DFT results

| crystal | symmetry | case | functional | volume [Å3/atom] | experimental value |
|---|---|---|---|---|---|
| ordered Mg0.25Hg0.25Zn0.5Te | Amm2 | -2% equibiaxial strain in (010) | PBEsol | 30.0 | - |
| BaMg2LaMn | P4/mmm | - | BEEF-vdW | 31.0 | - |
| ZnGeP2 | Fdd2 | - | PBEsol | 19.8 | ZnGeP2 (I-42d): volume = 20.05 Å³/atom (diffraction) |
| W2N | P42/mnm | - | PBEsol | 12.3 | - |
| AuBiOSe | P4/nmm | - | r²SCAN | 19.1 | - |
| TiSn3S7Se | R3m | - | r²SCAN | 23.3 | - |
| Mn3Co2Ni7 | Pmmm | under uniaxial strain of -2.25% in the [100] direction | PBEsol | 10.6 | - |
| ordered WGe0.75Si1.25 | Cm | +2.4% equibiaxial strain in (010) | r²SCAN | 14.6 | - |